Simulation summary

Q: What does HSE06+D3(BJ) give for ZnSe (space group R-3m)?
A: The calculated band gap is 2.86 eV.
In the lab, ZnSe (F-43m) shows a band gap of 2.8 eV (0 K).

Task: estimate the B3LYP result for C4H7BrClNS2 (space group Cc) (at 1 GPa).
Answer: calculated band gap 3.90 eV

Q: What does HSE12s give for WNbV2C3 (space group R3m)?
A: The calculated band gap is 0.00 eV.

Task: estimate the DFT-PBEsol result for Zr3AlN (space group Cmcm) (+1.6% biaxial strain in the (010) plane).
Answer: calculated band gap 0.00 eV

Task: estimate the DD-r²SCANH result for Cs5CoSeO2 (space group P4/mmm).
Answer: calculated band gap 2.39 eV

Task: estimate the DFT (LDA) result for Ba3N2 (space group C2/m).
Answer: calculated band gap 0.00 eV

Q: What does HSEsol give for Ta3Co7NiAl (space group P3m1) (remark: doubtful: the cell isn't fully relaxed)?
A: The calculated band gap is 0.00 eV.

Q: What does B3LYP give for CuNbO3 (space group C2/m)?
A: The calculated band gap is 2.63 eV.
In experiments on CuNbO3 (C2/m), the band gap is 1.89 eV (powder, diffuse reflectance).

Q: What does hybrid DFT (HSE06) give for BeMg2Te3 (space group Cmc2_1)?
A: The calculated band gap is 3.49 eV.

Q: What does hybrid DFT (HSE06) give for KRhSe2 (space group R-3m) (-2% uniaxial strain along [0001])?
A: The calculated band gap is 1.84 eV.

Q: What does hybrid DFT (HSE06) give for pyrite-type SiN2?
A: The calculated band gap is 6.89 eV.

Q: What does HSE12s give for CuAlTe2 (space group I-42d) (-1.6% uniaxial strain along [100])?
A: The calculated band gap is 2.34 eV.
Measurements on unstrained CuAlTe2 (chalcopyrite, I-42d) find a band gap of 2.06 eV (300 K).

Task: estimate the hybrid DFT (HSE06) result for Y4Pd3Pt (space group P4/mmm).
Answer: calculated band gap 0.00 eV

Task: estimate the MS0 result for CoPt7 (space group Fm-3m) (+2% equibiaxial strain in (001)).
Answer: calculated band gap 0.00 eV

Q: What does MS0 give for Pb6MoW3O18 (space group R3)?
A: The calculated band gap is 2.88 eV.

Task: estimate the GAM result for KNaNb2Se6 (space group Cmm2) (remark: doubtful: it relaxed to a cell whose proportions differ from the given one's by over 8%).
Answer: calculated band gap 0.00 eV

Task: estimate the hybrid DFT (HSE06) result for Ag2O3 (space group Fdd2) (+2% equibiaxial strain in (100)).
Answer: calculated band gap 1.69 eV

Q: What does DFT (LDA) give for CClN (space group I4mm) (at 2 GPa)?
A: The calculated band gap is 4.85 eV.

Task: estimate the DFT (r2SCAN) result for ZrPtSi (space group Pnma) (+1.2% uniaxial strain along [100]).
Answer: calculated band gap 0.00 eV

Q: What does hybrid DFT (HSE06) give for La2TbAg (space group I4/mmm)?
A: The calculated band gap is 0.00 eV.

Task: estimate the hybrid DFT (HSE06) result for Ta4SnC2As (space group P-6m2) (+1.6% equibiaxial strain in (0001)).
Answer: calculated band gap 0.00 eV

Q: What does DFT-PBEsol give for Bi2O2Te (space group I4/mmm) (+1.6% equibiaxial strain in (100))?
A: The calculated band gap is 0.00 eV.

Task: estimate the DFT (LDA) result for TiGa7 (space group Fm-3m).
Answer: calculated band gap 0.00 eV

Q: What does rMS-RPBEl give for cinnabar (HgS) (space group P3_221) (-0.75% equibiaxial strain in (11-20))?
A: The calculated band gap is 1.91 eV.
In experiments on unstrained HgS (cinnabar (alpha), P3121), the band gap is 2.1 eV (direct).

Task: estimate the DD-PBE0 result for MgB2GeO6 (space group R-3) (at 8 GPa).
Answer: calculated band gap 8.16 eV

Q: What does GW (G0W0 from HSE06) give for Al2SSeTe (space group Cm) (in the Ga2SSeTe lattice)?
A: The calculated band gap is 2.86 eV.

Task: estimate the GW (G0W0 from HSE06) result for NaNCO (space group Pm).
Answer: calculated band gap 8.39 eV

Q: What does LAK give for W4CoP (space group P4/mcc)?
A: The calculated band gap is 0.00 eV.

Task: estimate the DFT (r2SCAN) result for Na2NiO2 (space group Immm) (-0.5% equibiaxial strain in (100)).
Answer: calculated band gap 1.20 eV

Q: What does DFT (LDA) give for kesterite Cu2ZnSnSe4 (space group I-4) (+1.5% biaxial strain in the (110) plane)?
A: The calculated band gap is 0.00 eV.
Experiment gives unstrained Cu2ZnSnSe4 (I-4) a band gap of 1.0 eV.

Q: What does r²SCAN0 give for C5H6N2O5 (space group P-1) (at 2 GPa)?
A: The calculated band gap is 4.44 eV.

Q: What does hybrid DFT (HSE06) give for RbSrSb (space group P63/mmc)?
A: The calculated band gap is 1.10 eV.